Calculated properties

LDA gives the barium zirconium phosphide BaZrP2 [R-3m] a mean atomic volume of 23.4 Å3/atom.
When SnO2 (P42/mnm) is measured, the volume is 11.91 Å³/atom (diffraction). PET-OMAD-S (machine-learned potential) predicts that SnO2 (tin dioxide) [Ama2] has a mean atomic volume of 22.2 Å3/atom.
SevenNet-0 (machine-learned potential) gives YScGe2 [Pm] a mean atomic volume of 21.2 Å3/atom.
HSE03 predicts that ordered SnS0.4Se0.4Te0.2 [R3m] has a mean atomic volume of 27.5 Å3/atom.